{"formula": "L12 FeNi3", "xc": "LAK", "rigidity modulus μ of the isotropic aggregate [GPa]": 98.4, "orientation-averaged Young's modulus [GPa]": 249, "isotropic Poisson's ratio": 0.263, "c11 [GPa]": 259, "c12 [GPa]": 133, "c13 [GPa]": 133, "measured": "C11 = 250.8 GPa (rectangular parallelepiped resonance), C12 = 148 GPa (298 K)"}
{"formula": "B4 OZn", "xc": "RPBE", "rigidity modulus μ of the isotropic aggregate [GPa]": 41.7, "orientation-averaged Young's modulus [GPa]": 112, "isotropic Poisson's ratio": 0.340, "c11 [GPa]": 176, "c12 [GPa]": 93.8, "c13 [GPa]": 80.2, "measured": "shear modulus = 46.3 GPa (wurtzite, single crystal, 298 K, Hill average from single-crystal constants, ultrasonic pulse), Young's modulus = 123.6 GPa (single crystal, 298 K), Poisson's ratio = 0.353 (wurtzite, single crystal, average computed from measured stiffnesses), C11 = 210 GPa (single crystal), C12 = 121.1 GPa (zincite, single crystal, 298 K), C13 = 105 GPa (wurtzite)"}